TePI [P3m1]
functional: PET-MAD-S 1.6+D3(BJ) (machine-learned potential)
average volume per atom: 29.6 A^3/atom

Cu2ZnSiS2Te2 [C2], biaxial ε_∥ = -1.5%, (001) plane
functional: r2SCAN meta-GGA
average volume per atom: 21.5 A^3/atom

rubidium potassium telluride Rb3KTe2 [P-4m2]
functional: HSE06 hybrid DFT
average volume per atom: 50.7 A^3/atom

Zr3IrNi2Zn3 [P-62m]
functional: r2SCAN meta-GGA
average volume per atom: 15.9 A^3/atom

Ta-Fe-Ni compound TaFe3Ni2 [Fmm2]
functional: BEEF-vdW
average volume per atom: 12.9 A^3/atom

Cu2CdGeS2Se2 [Fmm2]
functional: DFT (PBEsol)
average volume per atom: 20.9 A^3/atom

lanthanum nickel germanide LaNi2Ge2 [I4/mmm]
functional: r²SCAN+SOC
average volume per atom: 17.3 A^3/atom

Ti-Co-Ir compound Ti3Co2Ir3 [P-62m], -1.2% uniaxial strain parallel to [0001]
functional: HISS
average volume per atom: 13.3 A^3/atom

Ti-Cr compound Ti2Cr [Cmcm], +1.2% uniaxial strain parallel to [010]
functional: r2SCAN meta-GGA
average volume per atom: 15.1 A^3/atom

Na2AuBi [Cmcm]
functional: HSE06 hybrid DFT
average volume per atom: 27.1 A^3/atom

Mg-Ti-Pt compound MgTiPt2 [P4/mmm]
functional: r2SCAN meta-GGA
average volume per atom: 15.5 A^3/atom

laitakarite (Bi4Se3) [R-3m], -4.5% uniaxial strain along [1-100]
functional: GFN1-xTB (tight binding)
average volume per atom: 27.2 A^3/atom
experiment: unstrained Bi4Se3 (R-3m): volume 30.08 Å³/atom (diffraction)